DFT results

Within CAM-B3LYP, hexaindium heptasulfide (space group P2_1/m, #11) (r2SCAN-optimized structure) is found to have a computed band gap of 3.27 eV. As measured, it has a band gap of 0.75 eV (intrinsic dark conductivity).
Within PBEsol, dolomite calcium magnesium carbonate (space group R-3, #148) is found to have a bulk modulus of 95 GPa. Experimentally, CaMg(CO3)2 (R-3) has a bulk modulus of 94.9 GPa (dolomite, isotropic polycrystal average).